{"formula": "SrIn2O4", "sg": "Ama2", "case": "+1.5% biaxial strain in the (001) plane", "experimental value": "unstrained SrIn2O4 (Pnma): volume 13.10 Å³/atom (diffraction)", "xc": "GGA-PBEsol", "average volume per atom [Å³ per atom]": 18}
{"formula": "SiHBr₃", "sg": "P6₃", "case": "at 8 GPa", "xc": "vdW-DF2", "average volume per atom [Å³ per atom]": 22}
{"formula": "AgZnCdTlS₄", "sg": "C2", "xc": "HSE", "average volume per atom [Å³ per atom]": 24}
{"formula": "Ti2TaGe3", "sg": "Cmmm", "xc": "PET-MAD-S 1.6 (machine-learned potential)", "average volume per atom [Å³ per atom]": 16}
{"formula": "Cu₆MgGe", "sg": "P4/mmm", "xc": "PET-OMat-S (machine-learned potential)", "average volume per atom [Å³ per atom]": 13}
{"formula": "Ir5Cu", "sg": "P4/mmm", "xc": "SevenNet-l3i5 (machine-learned potential)", "average volume per atom [Å³ per atom]": 14}
{"formula": "In₆N₄PAs", "sg": "P3m1", "case": "-1% biaxial strain in the (0001) plane", "xc": "r²SCAN", "average volume per atom [Å³ per atom]": 19}
{"formula": "Pt₃Ni₃Ge₄", "sg": "Cm", "xc": "MACE-MPA-0 (machine-learned potential)", "average volume per atom [Å³ per atom]": 15}